Simulation summary

RuNiGeSi [Pm] by PBEsol → computed band gap 0.00 eV
FeSi-type ruthenium monosilicide [P2₁3] by HSE06 → computed band gap 0.75 eV [measured: band gap = 0.26 eV (electrical transport)]
Zr2NiP [P21/m], +2.4% biaxial strain in the (001) plane by PBE → computed band gap 0.00 eV
tetragonal YCd₄AsO₄ [P4/mmm] by HSE06 → computed band gap 0.62 eV
Fe2Co3Pt3 [P-4m2], -1.2% uniaxial strain along [001] by PBE → computed band gap 0.00 eV
orthorhombic Ba₅In₄S₇Te₄ [Imm2] by PBEsol → computed band gap 1.21 eV [measured: band gap = 2.13 eV (optical absorption edge)]
rhombohedral CaAl₂ZrO₆ [R32], at p = 3 GPa by HSE06@PBE → computed band gap 5.72 eV
LiAg2F6 [P321] by r2SCAN → computed band gap 0.00 eV